* In$_4$Bi in Cmce: TM (remark: doubtful) density of states within about 0.2 eV of the Fermi energy 0.435 states/eV per atom
* Ag$_4$WO$_5$ in I4/m, +2% isotropic strain within the (001) plane: rSCAN computed electronic band gap 0.16 eV
* HfFe$_6$Ir in P4/mmm, cell parameters taken from VFe$_6$Ir: OFR2 density of states within about 0.2 eV of the Fermi energy 0.668 states/eV per atom, spin polarization near E$_F$ 2.89 %, maximum spin magnetic moment on a single atom 2.563 μ_B
* C$_4$H$_9$N$_7$ in P2$_1$/m: r2SCAN+D3(BJ) computed E$_g$^dir 5.268 eV
* Sr$_2$AgAuBi$_2$ in P$\bar{4}$m2, -1% axial strain in the [100] direction: GGA-PBEsol volume 29.3 Å3/atom
* Lu$_2$CuO$_4$ in I4/mmm: r2SCAN-L density of states within about 0.2 eV of the Fermi energy 0.098 states/eV per atom
* BiSbP$_2$Te$_6$ in Cm, biaxially strained by -4.5% in the (100) plane, cell otherwise fixed: LDA density of states within about 0.2 eV of the Fermi energy 0.075 states/eV per atom
* S in I4/mmm, at 3 GPa: optB88-vdW density of states within about 0.2 eV of the Fermi energy 0.321 states/eV per atom, average Fermi velocity 8.877 10⁵ m/s
* pyrochlore Y$_2$Mo$_2$O$_7$, +1% isotropic strain within the (001) plane: PBEsol+DMFT max. long-lived d moment (PM state) 1.683 μ_B, largest instantaneous d-shell magnetic moment 2.153 μ_B, quasiparticle mass enhancement 4.305
* Ta$_2$NbC$_3$ in I4/mmm: GGA-PBEsol computed electronic band gap 0.00 eV
* LuScTl$_2$Se$_4$ in P2/m: GGA-PBEsol (remark: doubtful) electron effective mass 0.73 m₀
* Cr2B in Fddd, +3.6% biaxial strain in the (001) plane: r²SCAN unit-cell parameter a 4.340 Å, unit-cell parameter b 7.556 Å, unit cell dimension c 14.23 Å, volumetric mass density 6.534 g cm⁻³, ⟨d$_{NN}$⟩ 2.199 Å, shortest B–X distance (X in the first shell) 2.172 Å [observed: Cr2B (Fddd): a = 4.261, b = 7.402, c = 14.704 Å (powder, X-ray diffraction, on the paper's own axes); unstrained Cr2B (orthorhombic, Fddd): density = 6.58 g/cm³]
* alpha-Ti$_3$Au in Pm$\bar{3}$m: r²SCAN lowest ω$_{opt}$(Γ) (< 0 if imaginary) 145.2 cm-1
* C4H6 in C2/m: r2SCAN+D3(BJ) (remark: doubtful) harmonic average of the effective mass of holes over crystal directions 1.334 m₀
* Mg$_4$GaPb in Fd$\bar{3}$m: BEEF-vdW (remark: doubtful: it includes the strain energy of another functional's geometry) ΔE vs. P4/mmm order -0.825 meV per atom
* MgHf$_2$N in R$\bar{3}$m, R$\bar{3}$m before relaxation: HSE computed electronic band gap 0.00 eV
* ScSiNO$_2$ in Imma: TM (remark: doubtful: it includes the strain energy of another functional's geometry) ΔE$_f$ -2.38 eV per atom
* ordered Sn$_{0.5}$Ge$_{0.5}$O$_2$ in Cmmm: r²SCAN unit-cell parameter a 6.437 Å, unit-cell parameter b 6.551 Å, unit cell dimension c 3.050 Å, volumetric mass density 6.593 g cm⁻³, ⟨d$_{NN}$⟩ 1.924 Å
* CuZnHgBSe$_4$ in I$\bar{4}$: HSE computed E$_g$^dir 1.323 eV, harmonic average of the effective mass of holes over crystal directions 0.279 m₀
* Ni$_6$ZnIn in P$\bar{6}$m2, (0001)-layered antiferromagnetic order: GGA-PBEsol volume 11.7 Å3/atom
* HfIrAu in Cmcm: r2SCAN+rVV10 ΔE$_f$ -0.65 eV per atom
* pyrochlore Lu$_2$V$_2$O$_7$ in Fd$\bar{3}$m: r²SCAN volume 11.1 Å3/atom
* LuGa$_2$Al$_4$P$_7$ in Imm2: HSE computed E$_g$^dir 2.008 eV
* Nb3Cu in Cmmm: r²SCAN shear sound speed (polycrystalline) 2.355 km s⁻¹, Debye temperature derived from elastic moduli 310.7 K